Calculated properties

ordered Ge₀.₂₅Si₀.₇₅O₂ in C2/m, no. 12, -0.75% biaxial strain in the (100) plane | SevenNet-l3i5 (machine-learned potential) | elastic strain energy 1.486 meV per atom | mean in-plane normal stress in the tension-positive convention -3.779 GPa
Al2S3 in P-3m1 | PBE0 | computed bandgap 2.6 eV [expt.: Al2S3 (P61): band gap 4.1 eV]
Na2Zn3GeAs4 in C222 | PBEsol | E_form -0.2 eV/atom
ZnSnN₂ (zinc tin nitride) in R3m, no. 160, -1% biaxial strain in the (0001) plane | r²SCAN+rVV10 | elastic strain energy 2.917 meV per atom | mean in-plane normal stress in the tension-positive convention -3.462 GPa
B2 caesium hydride, +0.75% shear strain between [110] and [001] | PBE (remark: without LO-TO splitting) | maximum zone-center phonon frequency (no LO-TO splitting) 295 cm-1
Sn2CGe in R3m | revPBE | electronic density of states near the Fermi level (within about 0.2 eV) 0.179 states/eV per atom
YNi₂Si₂ in I4/mmm, no. 139, +0.75% biaxial strain in the (001) plane | PBEsol | a-axis lattice constant 3.954 Å | c 9.388 Å | calculated density 5.938 g/cm3 | average nearest-neighbor distance ⟨dNN⟩ 2.436 Å | shortest Si–neighbor distance in the first coordination shell 2.284 Å | first-shell Si bond distance (max.) 2.408 Å [expt.: unstrained YNi2Si2 (I4/mmm): a = 3.963, c = 9.544 Å (powder X-ray diffraction)]
Mg₂NiF₆ in P4₂/mnm, no. 136 | PBE+U | E_form -3.4 eV/atom
Mo₂CoNiP₂ in P6̄2m, no. 189 | SevenNet-0 (machine-learned potential) (remark: without LO-TO splitting) | maximum zone-center phonon frequency (no LO-TO splitting) 344 cm-1
In₂FeF₄ in I4/mmm, no. 139 | HSE06 | largest on-site spin moment 3.524 μB
zinc-blende cadmium monosulfide, +1.5% biaxial strain in the (111) plane | PBE | volume per atom 26 Å³ per atom [expt.: unstrained CdS (F-43m): volume 24.81 Å³/atom (diffraction)]
K₂ZnO₂ in Immm, no. 71 | HSE06@PBE | computed bandgap 2.0 eV
SiGeO4 in F-43m | PBEsol+U (remark: doubtful) | hole effective mass (harmonic mean over directions) 1.564 mₑ
Au (gold) | RPBE | electronic density of states near the Fermi level (within about 0.2 eV) 0.296 states/eV per atom | average Fermi velocity 13.26 10⁵ m/s | Hill-averaged shear modulus GH 16.68 GPa | E_Hill 47.85 GPa | elastic stiffness constant C11 135.0 GPa | elastic stiffness constant C12 114.8 GPa [expt.: shear modulus 28 GPa (fcc, 293 K), Young's modulus 80 GPa (fcc, 293 K), C11 192.44 GPa (single crystal, 296.5 K), C12 162.98 GPa (single crystal, 296.5 K)]
Al₈C₃N₄ in R3̄m, no. 166, at 10 GPa | PBEsol | a-axis lattice constant 3.162 Å | c 54.53 Å | calculated density 3.248 g/cm3 | average nearest-neighbor distance ⟨dNN⟩ 1.861 Å | shortest N–neighbor distance in the first coordination shell 1.820 Å | first-shell N bond distance (max.) 1.941 Å [expt.: Al8C3N4 (R-3m) at ambient pressure: a = 3.211, c = 55.08 Å (X-ray diffraction), density 3.05 g/cm³]
PdNiGeSi in Pmn21 | LDA | volume per atom 14 Å³ per atom
NiWNb2Mo4 in P4/mmm, +1% biaxial strain in the (001) plane | PBE | a-axis lattice constant 4.530 Å | c 6.245 Å | calculated density 10.52 g/cm3 | average nearest-neighbor distance ⟨dNN⟩ 2.748 Å | shortest W–neighbor distance in the first coordination shell 2.746 Å | first-shell W bond distance (max.) 2.746 Å
ZrSnP₂Cl₂, atomically thin sheet, on the lattice of ZrTiP2Cl2 | HSE06 (remark: doubtful: this k-mesh is coarse for a metal) | work function φ 4.6 eV
BaSrIn₂O₅ in Cc, no. 9, +1.5% uniaxial strain along [100] | PBE | a-axis lattice constant 17.62 Å | lattice parameter b 6.141 Å | c 5.963 Å | calculated density 5.846 g/cm3 | average nearest-neighbor distance ⟨dNN⟩ 2.213 Å | shortest In–neighbor distance in the first coordination shell 2.049 Å
LiBiBr₄, atomically thin sheet, +0.5% biaxial strain in its plane | PBEsol | electron affinity (EA) 4.5 eV
HgV₂P₄O₁₄ in P1̄, no. 2 | SevenNet-l3i5 (machine-learned potential) | volume per atom 13 Å³ per atom [expt.: volume 12.29 Å³/atom (diffraction)]
ordered HfGe₀.₅Sn₀.₅ in P3m1, no. 156 | PET-OMat-S (machine-learned potential) | elastic stiffness constant C11 26.18 GPa | elastic stiffness constant C12 63.81 GPa | elastic stiffness constant C13 60.63 GPa | elastic stiffness constant C33 116.0 GPa | elastic stiffness constant C44 19.17 GPa
MgS in P63mc | PBEsol+D3 | volume per atom 23 Å³ per atom [expt.: MgS (Fm-3m): volume 17.61 Å³/atom (diffraction)]
ZrTiSe2Te2 in P2/m, -0.8% biaxial strain in the (001) plane | PBE+D3(BJ) | a-axis lattice constant 6.215 Å | lattice parameter b 3.646 Å | c 6.435 Å | calculated density 6.292 g/cm3 | average nearest-neighbor distance ⟨dNN⟩ 2.657 Å | shortest Se–neighbor distance in the first coordination shell 2.587 Å
MgCuO₂ in P2₁/m, no. 11 | PBEsol | E_form -1.6 eV/atom
CuZr in Cm, +1% biaxial strain in the (010) plane | PET-OMAD-S (machine-learned potential) | elastic strain energy 1.401 meV per atom | mean in-plane normal stress in the tension-positive convention 1.280 GPa
NbWTi₂O₈ in Immm, no. 71, +3% uniaxial strain along [100] | CHGNet 0.3.0 (machine-learned potential) | elastic strain energy 4.887 meV per atom | stress along the uniaxial loading direction (positive for tension) 4.398 GPa
IrAl in Pm3̄m, no. 221, on the lattice of NiAl | PET-OMat-S (machine-learned potential) | Hill-averaged shear modulus GH 180.5 GPa | E_Hill 472.2 GPa | elastic stiffness constant C11 595.7 GPa | elastic stiffness constant C12 316.7 GPa | elastic stiffness constant C44 214.5 GPa
tetragonal tungstia in P4/nmm, no. 129, +0.75% uniaxial strain along [001] | PW91 (remark: without LO-TO splitting) | maximum zone-center phonon frequency (no LO-TO splitting) 1027 cm-1
tetragonal PbTiO3 in P4mm | PBEsol (remark: doubtful) | bulk modulus K 81 GPa [expt.: bulk modulus 81.56 GPa]
Si2GeO6 in C2, +1.5% biaxial strain in the (001) plane | PBE | electron band mass 0.54 mₑ
Ga₂AlN₃ in P6₃mc, no. 186 | PBE | computed bandgap 2.3 eV [expt.: Ga2AlN3 (alloy, P63mc): band gap 4.09 eV (film, photoluminescence peak)]